{"compound": "VW3C4", "space_group": "Cmm2", "method": "DFT-r2SCAN", "bulk resistivity at room temperature [μΩ·cm]": 20.8}
{"compound": "InNiRhHg", "space_group": "F-43m", "method": "DFT-r2SCAN", "cell volume per atom [A^3/atom]": 15.9}
{"compound": "HfSeH2", "space_group": "Pmn21", "system": "under uniaxial strain of -2% in the [100] direction", "method": "DFT-PBEsol", "calculated energy gap [eV]": 0.00}
{"compound": "trirutile Ta2MgO6", "system": "+3% (001) biaxial strain, out-of-plane dimension fixed", "method": "DFT-r2SCAN", "static dielectric constant": 41.8, "measured": "unstrained Ta2MgO6 (P42/mnm): static permittivity 28 (powder, microwave dielectric measurement)"}
{"compound": "ordered SrCd2Al0.5In0.5Si", "space_group": "C2", "method": "DFT-PBEsol", "ΔE_f [eV per atom]": -0.27}
{"compound": "Sr2LiNTe", "space_group": "P4/mmm", "method": "SevenNet-l3i5 (machine-learned potential)", "bulk elastic modulus [GPa]": 47}
{"compound": "GaPt2Zr2Sb", "space_group": "I-42d", "system": "at a pressure of 1 GPa", "method": "DFT-PBEsol", "cell volume per atom [A^3/atom]": 20.2}
{"compound": "ZnSr2O2Br2", "space_group": "C2/m", "method": "DFT-PBEsol", "average electron effective mass [m0]": 0.35}
{"compound": "SrNbSbO6", "space_group": "Cm", "system": "on the lattice of BaNbSbO6", "method": "DFT-HSE06", "calculated smallest direct gap [eV]": 4.611}
{"compound": "NiAlP", "space_group": "F-43m", "method": "DFT-r2SCAN", "cell volume per atom [A^3/atom]": 13.3}
{"compound": "ordered Mg0.75Zn0.25Se", "space_group": "Amm2", "method": "DFT-PBEsol", "remark": "without LO-TO splitting", "highest phonon wavenumber at q = 0 (without LO–TO splitting) [cm-1]": 309}
{"compound": "ordered PtSe0.75S0.25", "space_group": "I-42m", "method": "DFT-HSE06", "cell volume per atom [A^3/atom]": 20.8}
{"compound": "Sn2VTiO8", "space_group": "Immm", "method": "DFT-r2SCAN", "ΔE_f [eV per atom]": -2.39}
{"compound": "K2PtS2", "space_group": "Immm", "system": "+2% biaxial strain in the (010) plane", "method": "DFT-PBEsol", "E_strain [meV per atom]": 5.588, "mean in-plane stress (negative in compression) [GPa]": 1.864}
{"compound": "F", "space_group": "R-3m", "system": "at a pressure of 2 GPa", "method": "r2SCAN+D3(BJ)", "remark": "doubtful: two programs disagree under rVV10", "cell volume per atom [A^3/atom]": 12.3}
{"compound": "KMgBN2", "space_group": "I-4m2", "method": "DFT-r2SCAN", "mass density [g/cc]": 1.841, "average nearest-neighbor distance [angstrom]": 1.780, "lattice parameter a [angstrom]": 4.518, "lattice parameter c [angstrom]": 9.034, "⟨d_NN⟩ (K site, 4-fold coordination) [angstrom]": 2.438}
{"compound": "Pb2CdSSe2", "space_group": "Cmc21", "method": "DFT-r2SCAN", "cell volume per atom [A^3/atom]": 28.2}
{"compound": "SrZrSi2O7", "space_group": "C2", "method": "DFT-PBEsol", "cell volume per atom [A^3/atom]": 12.9, "measured": "SrZrSi2O7 (P21/c): volume 13.28 Å³/atom (295 K, diffraction)"}
{"compound": "TiZn2O4", "space_group": "C2/m", "method": "DFT-PBEsol", "ΔE_f [eV per atom]": -2.12, "measured": "TiZn2O4 (Fd-3m): formation enthalpy -1650 kJ/mol (298 K, experimental value quoted from Kubaschewski's tables)"}
{"compound": "CuZnPtHf", "space_group": "I-4m2", "method": "DFT-HSE06", "remark": "doubtful: it includes the strain energy of another functional's geometry", "ΔE_f [eV per atom]": -0.53}
{"compound": "hexagonal Co3N", "method": "WC", "calculated energy gap [eV]": 0.00}
{"compound": "ZnAg2Ca3", "space_group": "Cmmm", "method": "WC", "ΔE_f [eV per atom]": -0.26}
{"compound": "MgZnO2", "space_group": "P4/nmm", "system": "-1.5% uniaxial strain along [100]", "method": "revM11", "calculated energy gap [eV]": 9.86, "measured": "Mg0.5Zn0.5O (alloy): band gap 4.5 eV (film)"}
{"compound": "Co2V3Zr", "space_group": "Fmm2", "method": "MACE-MPA-0 (machine-learned potential)", "remark": "doubtful: the cell and its end members may not have kept one structure", "mixing energy relative to V2Co and Zr2Co in the I4/mcm structure [meV per atom]": 72.23}
{"compound": "CaAg2SnSe4", "space_group": "I-4", "method": "DFT-PBEsol", "mass density [g/cc]": 5.010, "average nearest-neighbor distance [angstrom]": 2.607, "lattice parameter a [angstrom]": 6.025, "lattice parameter c [angstrom]": 12.61, "⟨d_NN⟩ (Ca site, 4-fold coordination) [angstrom]": 2.816}
{"compound": "RhScGe", "space_group": "P-62m", "system": "lattice parameters set to ScCuGe values", "method": "TASK", "calculated energy gap [eV]": 0.00}
{"compound": "InCu2", "space_group": "Cmcm", "system": "+1.5% biaxial strain parallel to (001)", "method": "HISS", "wavenumber of the lowest-lying optical phonon at the Brillouin zone centre (negative if imaginary) [cm-1]": 70.17}
{"compound": "B20 RuGe", "space_group": "P213", "system": "+2% uniaxial strain along [111]", "method": "DFT-HSE06", "remark": "doubtful", "calculated energy gap [eV]": 0.56, "measured": "unstrained RuGe (B20 cubic, P213): band gap 0.15 eV (ceramic, electrical resistivity)"}
{"compound": "Co2SrGeP", "space_group": "I4mm", "method": "MACE-MPA-0 (machine-learned potential)", "wavenumber of the lowest-lying optical phonon at the Brillouin zone centre (negative if imaginary) [cm-1]": 110.0}
{"compound": "NbMo2Se2Te4", "space_group": "P3m1", "system": "-4.5% biaxial strain in the (0001) plane", "method": "DFT-HSE06", "calculated energy gap [eV]": 0.00}
{"compound": "FrRb2TaO4", "space_group": "I-42m", "system": "-2% biaxial strain in the (001) plane", "method": "r2SCAN+D3(BJ)-ATM", "E_strain [meV per atom]": 2.637, "mean in-plane stress (negative in compression) [GPa]": -0.823}
{"compound": "InHgF3", "space_group": "Pm-3m", "method": "DFT-PBEsol", "calculated energy gap [eV]": 1.41}